With optB86b-vdW, we obtain for diaspore (AlO(OH)) (space group Pnma) an energy of formation of -2.45 eV/atom. Experimentally, AlO(OH) (Pnma) has a formation enthalpy of -1000 kJ/mol (evaluated fit to measured solubilities and phase equilibria).
With r2SCAN+D3, we obtain for B11 TiAg (space group P4/nmm) an energy of formation of -0.06 eV/atom. As measured, TiAg (P4/nmm) has a formation enthalpy of -3.199 kJ/mol (powder, direct synthesis calorimetry).